BaSrZr2O6 in Cmcm, +1.6% biaxial strain in the (001) plane by r²SCAN -> strain energy per atom 6.971 meV/atom, average in-plane normal stress (+ tensile, − compressive) 5.060 GPa
Ta3PtSi4 in Pm, No. 6 by r²SCAN -> DOS within ~0.2 eV of EF 0.462 states/eV per atom
InAs, -4.5% (001) biaxial strain by GGA-PBEsol -> mass density 5.828 g/cm3, average nearest-neighbour interatomic distance 2.604 Å, shortest As–neighbor distance in the first coordination shell 2.604 Å, longest As–neighbour distance in the first coordination sphere 2.604 Å, perpendicular strain ε⊥ along the (001) normal 4.896 % [experimental value: unstrained InAs (F-43m): density 5.68 g/cm³ (300 K)]
TaNb in P4/nmm, No. 129, P4/nmm site ordering, fraction of unlike pairs = 25% by RPBE -> DOS within ~0.4 eV of EF 1.365 states/eV per atom
AgCoAl3 in R3m, No. 160 by GGA-PBE -> magnetic moment per atom 0.20 μB/atom
NaBiTi2O6 in P4mm by MACE-MPA-0 (machine-learned potential) -> C11 185.7 GPa, C12 21.63 GPa, C13 34.87 GPa, C33 34.17 GPa, C44 -1.23 GPa
L12 MnNi3 in Pm-3m, No. 221 by GGA-PBEsol -> DOS within ~0.2 eV of EF 1.121 states/eV per atom, degree of spin polarisation around EF 12.19 %, highest spin magnetic moment among all atomic sites 2.963 Bohr magnetons [experimental value: ordered moment 3.5 μB (for Mn, neutron diffraction)]
Ga4PAsSb2 in Pm, No. 6 by HSE06+D3(BJ) -> calculated minimum vertical band gap 0.639 eV
Sr2RuNbO6 in I4/m, No. 87, -4.5% (001) biaxial strain by GGA-PBEsol -> magnetic moment per atom 0.10 μB/atom
VTaO4 in I-4m2, spins alternating (101) planes by GGA-PBEsol -> V/N 11.8 Å³/atom
WMoN2 in P3m1, No. 156, +3% (10-10) biaxial strain by GGA-PBEsol (remark: doubtful: the average over energy may be far from the value at the Fermi level itself, and can even change the other way) -> DOS within ~0.2 eV of EF 0.667 states/eV per atom
tetragonal AgGaS2, +1% (001) biaxial strain by HSE06@PBE -> calculated minimum vertical band gap 2.123 eV [experimental value: unstrained AgGaS2 (I-42d): band gap 2.62 eV (298 K)]
β-quartz SiO2 by vdW-DF-cx -> V/N 13.9 Å³/atom [experimental value: volume 13.23 Å³/atom (diffraction)]
AlPSe3 in R-3 by vdW-DF-cx (remark: doubtful: it includes the strain energy of another functional's geometry) -> ΔEf -0.36 eV/atom
LaBiAl2O6 in P-3m1, No. 164, in the LaYAl2O6 lattice by GGA-PBEsol -> hole effective mass (harmonic mean over directions) 1.923 m_e
SnMgGe2N4 in Cm, No. 8 by r²SCAN -> V/N 13.4 Å³/atom